- trigonal AlSiCN [P3m1]: r2SCAN computed minimum direct band gap 4.78 eV
- rhombohedral tin bismuth antimonide SnBi₃Sb₆ [R3m]: r²SCAN+rVV10 incompressibility 36 GPa
- LaAgOS [P4/nmm]: r2SCAN incompressibility 80 GPa
- calcite-type AlBO3 [R-3c], temperature: 300: Boltzmann equation in the hybrid HSE06 average κL at 300 K (HSE06, BTE) 42.17 W m⁻¹ K⁻¹, lowest principal lattice thermal conductivity (LTC) at 300 K from an HSE06 phonon BTE calculation 40.58 W m⁻¹ K⁻¹, HSE06 Boltzmann-transport lattice thermal conductivity anisotropy (highest/lowest direction) at 300 K 1.06, average phonon linewidth as a percentage of frequency at 300 K from a BTE calculation at the HSE06 level 0.56 %, ratio of coherences' conductivity κC to total lattice thermal conductivity at 300 K (Boltzmann equation, HSE06) 1.09 %
- calcite-type chromium(III) borate: r²SCAN+U (remark: the magnetic order is undecided) highest magnetic moment on any atom 2.49 μ_B, saturation magnetization 0.81 T, energy by which FM order is favored over the best competing order 0.0 meV per magnetic atom
- hexagonal tungsten platinum carbide W₅PtC₄ [P6̄m2]: r2SCAN E_f -0.17 eV atom⁻¹
- r-BN [R3m]: r²SCAN+D4 volume per atom 8.9 Å^3/atom [experiment: BN (F-43m): volume 5.91 Å³/atom (diffraction)]
- tetragonal Ag₂ZnIn₇ intermetallic [I4/mmm]: r2SCAN incompressibility 51 GPa